Simulation summary

Within LDA, a neutral H interstitial in GeSi2N4 (P21/m) (28-atom cell, from the pure elements) is found to have a defect formation enthalpy ΔHf of 2.56 eV.
Within r2SCAN+rVV10, Y substituting for Hf (YHf) (site 1 of 2) in ordered Hf0.75Zr0.25S2 (P-3m1, trigonal) (substitution level 1/9) is found to have a calculated energy gap between occupied and unoccupied states of 0.000 eV.
A neutral Nb-on-Hf antisite defect (NbHf) (site 1 of 2) in NbHf3C4 (R-3m, rhombohedral) (32-atom supercell, elemental reference states) was studied in r2SCAN, where its defect formation enthalpy ΔHf equals 0.87 eV.
Within SCAN, GaInPAs (Pmn21, orthorhombic) is found to have a mean atomic volume of 24.0 Å^3/atom.
Within rSCAN, ordered W0.5Mo0.5Pt (Pmm2, orthorhombic) is found to have a bulk modulus of 311 GPa.
a vacancy-ordered double perovskite Cs2TeCl6(111) slab (Fm-3m, cubic) (thickness t = 12.5 Å) was studied in PBE, where its γ_surf equals 0.05 J/m².
Within MACE-MPA-0 (machine-learned potential), FePtNi2 (Imma) is found to have a bulk modulus of 217 GPa.
Measurements on GaAs (phase not stated) find a density of 5.34 g/cm³ (single crystal, 4 K). GaAs (R-3m, rhombohedral) was studied in r2SCAN, where its cell parameter a equals 4.009 Å, its length of lattice vector c equals 19.90 Å, its crystallographic density Dx equals 5.202 g/cm^3, its average nearest-neighbor distance equals 2.454 Å and its shortest interatomic distance d_min equals 2.446 Å.
ScGa2PO7 (Cm) was studied in PBE (remark: doubtful: it includes the strain energy of another functional's geometry), where its enthalpy of mixing ΔH_mix from the R3m end members Ga3PO7 and Sc3PO7 equals 1.137 meV atom⁻¹.
A neutral C vacancy (VC) (site 2 of 6) in HfSiC2 (P3m1, trigonal) (cell size N_atoms = 36) was studied in PBEsol (remark: doubtful: the moment doesn't fit the electron count, so bands are partly filled on this k-mesh), where its total magnetization of the cell equals 0.875 Bohr magnetons and its maximum local spin moment equals 0.074 Bohr magnetons.
As measured, BaSi2 (P-3m1) has a volume of 25.20 Å³/atom (diffraction). Within PBE, trigonal BaSi2 (P-3m1, trigonal) is found to have a mean atomic volume of 25.7 Å^3/atom.
Within PBEsol, the (001) surface of GeSiN2O (P21) (9.6 Å film) is found to have an average nearest-neighbor distance of 1.701 Å, a separation of the film's two opposite outermost atomic planes of 7.933 Å and a shortest interatomic distance d_min of 1.661 Å.
Within PBE, a TiGeO4(100) slab (Pmn21, orthorhombic) (thickness t = 5.8 Å) is found to have an EA of 4.94 eV.
A (111) film of PdAu3 (about 9 Å thick, with Cd for the outermost Au) was studied in PBEsol, where its average nearest-neighbor distance equals 2.805 Å, its thickness d from the bottommost to the topmost atom equals 7.282 Å and its distance from a substituted site to the nearest host atom in the film equals 2.861 Å.
Within RPBE, a CuPt-ordered InSb0.5As0.5(11-20) slab (R3m, rhombohedral) (thickness t = 6.8 Å) is found to have an EA of 4.09 eV.
A (110) film of AlSb (about 9 Å thick) was studied in HSE06@PBE, where its EA equals 3.90 eV.
Within PBEsol, Fe4MnPdPt2Ni8 (Fmm2) is found to have a formation energy of -0.07 eV/atom.
The (110) surface of LaB6 (Pm-3m) (8.8 Å film) was studied in PBEsol, where its electronic DOS in a window of about ±0.2 eV centered on the Fermi energy equals 0.303 states/eV per atom.
AlInTe3 (Cm, monoclinic) was studied in LDA, where its calculated electronic band gap equals 0.00 eV.
a CuPt-ordered InP0.5As0.5(11-20) slab (R3m, rhombohedral) (thickness t = 8.5 Å) was studied in PBE0@PBE, where its valence band maximum below the vacuum level equals 5.74 eV.
IrNiSi2 (Pmn21, orthorhombic) was studied in LDA, where its electronic DOS in a window of about ±0.2 eV centered on the Fermi energy equals 0.180 states/eV per atom.
Within r2SCAN, In substituting for Ir (site 1 of 2) in RuIr3O8 (Cmmm) (1 in 6) is found to have a cell parameter a of 6.399 Å, a b-axis lattice constant of 6.434 Å, a length of lattice vector c of 6.370 Å, an average distance from the dopant site to its 6 nearest neighbors of 2.097 Å and a per-atom volume change ΔV/V0 of 2.368 %.
a Pb3SSeTe(010) slab (Imm2, orthorhombic) (thickness t = 6.3 Å) was studied in PBE, where its valence band maximum below the vacuum level equals 4.48 eV.
Within PBE, a neutral Ta vacancy (VTa) (site 2 of 3) in ordered Ta1.5Nb0.5O5 (Amm2, orthorhombic) (cell size N_atoms = 28) is found to have a calculated width of the largest electronic gap close to EF of 1.204 eV and a calculated energy gap between occupied and unoccupied states of 0.000 eV.